DFT results

- LiAlSe2 [Pna21]: hybrid DFT (HSE06) computed minimum direct band gap 4.22 eV [expt.: band gap = 3.6 eV (powder, optical band gap)]
- Sr2BiH [P4/nmm, #129]: hybrid DFT (HSE06) computed minimum direct band gap 1.68 eV, computed SOC-corrected band gap 0.77 eV
- MnZrI6 [P-31c]: hybrid DFT (HSE06) computed minimum direct band gap 2.46 eV
- Cu2ZnTiSe4 [Pmn21, #31]: hybrid DFT (HSE06) computed minimum direct band gap 1.62 eV, computed SOC-corrected band gap 1.61 eV
- MgTeO4 [P21/c]: hybrid DFT (HSE06) computed minimum direct band gap 3.35 eV
- Pb3SnTe4 [Pm-3m]: hybrid DFT (HSE06) computed minimum direct band gap 0.38 eV, computed SOC-corrected band gap 0.00 eV
- HgAu2GeTe2Se2 [C2, #5]: hybrid DFT (HSE06) computed minimum direct band gap 1.70 eV
- Mg2Ge3O8 [C2/m]: hybrid DFT (HSE06) computed minimum direct band gap 5.55 eV
- wolframite-type scandium orthotantalate: hybrid DFT (HSE06) computed minimum direct band gap 5.83 eV, computed SOC-corrected band gap 5.82 eV, crystallographic density Dx 6.91 g cm⁻³, signed distance to the hull of all other phases (positive above) -68 meV per atom
- La2Si3O9 [P63/m]: hybrid DFT (HSE06) computed minimum direct band gap 6.32 eV
- fergusonite LuNbO4 [C2/c]: hybrid DFT (HSE06) computed minimum direct band gap 5.32 eV
- In2Te2S [Imm2, #44]: HSEsol computed minimum direct band gap 1.82 eV, computed SOC-corrected band gap 1.63 eV, crystallographic density Dx 5.30 g cm⁻³, signed distance to the hull of all other phases (positive above) 39 meV per atom
- NaLiMn2Fe4(PO4)6 [P1]: r²SCAN+U computed minimum direct band gap 1.41 eV
- Zn2InPN4 [I-4, #82]: hybrid DFT (HSE06) computed minimum direct band gap 3.27 eV, crystallographic density Dx 5.98 g cm⁻³, signed distance to the hull of all other phases (positive above) 40 meV per atom
- CuAl5Se8 [F-43m, #216]: hybrid DFT (HSE06) computed minimum direct band gap 1.67 eV
- MgCd3S4 [Pmn21]: HSE06+D3 computed minimum direct band gap 2.86 eV, computed SOC-corrected band gap 2.84 eV, crystallographic density Dx 4.27 g cm⁻³, signed distance to the hull of all other phases (positive above) 28 meV per atom
- Cu2CdSiTe3S [Cm]: hybrid DFT (HSE06) computed minimum direct band gap 1.34 eV, computed SOC-corrected band gap 1.20 eV
- matlockite-type lead bromide fluoride: hybrid DFT (HSE06) computed minimum direct band gap 3.50 eV
- Cs2CaCl4 [I4/mmm, #139]: hybrid DFT (HSE06) computed minimum direct band gap 6.62 eV
- GaVO4 [I-4]: hybrid DFT (HSE06) computed minimum direct band gap 5.25 eV
- calcium metaniobate (CaNb2O6) [Pm-3, #200]: hybrid DFT (HSE06) computed minimum direct band gap 3.24 eV, computed SOC-corrected band gap 3.20 eV, crystallographic density Dx 4.56 g cm⁻³, signed distance to the hull of all other phases (positive above) 104 meV per atom [expt.: CaNb2O6 (Pbcn): density = 4.72 g/cm³]
- CsYI4 [C2/c]: hybrid DFT (HSE06) computed minimum direct band gap 4.07 eV
- In2SnTe [I-42d]: hybrid DFT (HSE06) computed minimum direct band gap 0.23 eV, crystallographic density Dx 5.41 g cm⁻³, signed distance to the hull of all other phases (positive above) 16 meV per atom
- YMoN3 [Pna21, #33]: hybrid DFT (HSE06) computed minimum direct band gap 2.20 eV, computed SOC-corrected band gap 2.08 eV
- calcium scandium oxide (CaSc2O4) [Pnma, #62]: hybrid DFT (HSE06) computed minimum direct band gap 5.25 eV, crystallographic density Dx 3.92 g cm⁻³, signed distance to the hull of all other phases (positive above) -7 meV per atom [expt.: density = 3.89 g/cm³]
- RaSrV4N8 [P-31m, #162]: hybrid DFT (HSE06) computed minimum direct band gap 2.33 eV
- Ba3Al2N4 [Pnna, #52]: hybrid DFT (HSE06) computed minimum direct band gap 2.69 eV, computed SOC-corrected band gap 2.60 eV
- chalcopyrite silver aluminum ditelluride: hybrid DFT (HSE06) computed minimum direct band gap 2.07 eV, computed SOC-corrected band gap 1.87 eV [expt.: band gap = 2.27 eV (chalcopyrite, direct), band gap = 2.27 eV (300 K, room-temperature measurement quoted from Tell et al.)]
- antimony(III) azide (Sb(N3)3) [P-1, #2]: hybrid DFT (HSE06) computed minimum direct band gap 3.32 eV, computed SOC-corrected band gap 3.22 eV
- erbium ferrite orthoferrite: hybrid DFT (HSE06) (remark: 4f levels left out) computed minimum direct band gap 3.64 eV [expt.: ErFeO3 (Pnma): band gap = 2.1 eV (nanostructure)]
- K3TaTe2Se2 [Fmm2, #42]: r²SCAN+rVV10 computed minimum direct band gap 1.79 eV, computed SOC-corrected band gap 1.69 eV
- AZTS (Ag2ZnSnS4) [I-42m, #121]: HSE06+D3 computed minimum direct band gap 1.46 eV, computed SOC-corrected band gap 1.44 eV, crystallographic density Dx 4.94 g cm⁻³, signed distance to the hull of all other phases (positive above) 18 meV per atom [expt.: Ag2ZnSnS4 (pirquitasite, I-4): density = 4.822 g/cm³ (calculated from X-ray cell, X-ray diffraction)]